Calculated properties

[r2SCANh] Ca3SSe2 in P-3m1, on the lattice of Sr3SSe2: calculated band gap = 3.45 eV
[HSE06 hybrid DFT] Ga3AlP2Sb2 in C2: calculated band gap = 1.61 eV
[DFT (PBEsol)] Ru3Mo2 in I4/mmm, on the lattice of V2Ru3: calculated band gap = 0.00 eV
[GW (G₀W₀@HSE06)] Tl2SCl4IBr in I4mm: calculated band gap = 2.95 eV
[GLLB-SC] zincblende BeSe, +3% biaxial strain in the (001) plane: calculated band gap = 3.86 eV [expt.: unstrained BeSe (F-43m): band gap 4.2 eV]
[SOGGA11-X] Cs3KI4 in Cmmm: calculated band gap = 6.04 eV
[HSE06+D3(BJ)] SnTiSe4 in C2/m, -1.2% biaxial strain in the (100) plane: calculated band gap = 0.00 eV
[DD-RSH-CAM] SnPb3S4 in Amm2, +1.6% biaxial strain in the (001) plane, other dimensions held: calculated band gap = 1.52 eV
[DD-r2SCANH] GaAl2N3 in Imm2, +1.5% uniaxial strain along [001], other dimensions held: calculated band gap = 5.14 eV [expt.: GaAl2N3 (alloy, P63mc): band gap 4.87 eV (film, optical transmittance and reflectance)]
[DFT-LDA] CuTaGe in P63/mmc: calculated band gap = 0.00 eV
[HSE06 hybrid DFT] Ca2SrSb2 in P-3m1: calculated band gap = 1.73 eV
[TM] RuTiSr2O6 in Fm-3m: calculated band gap = 0.00 eV
[r2SCAN meta-GGA] In4ScN5 in I-4m2: calculated band gap = 0.52 eV
[GW (G₀W₀@r2SCAN)] Ru2ZrSi in Fm-3m, -1% uniaxial strain along [001]: calculated band gap = 0.59 eV
[HSE06 hybrid DFT] Cu5Rh in Cmmm: calculated band gap = 0.00 eV
[HSE06 hybrid DFT] In2GaAsBi2 in Imm2, on the lattice of In2GaAsSb2: calculated band gap = 0.00 eV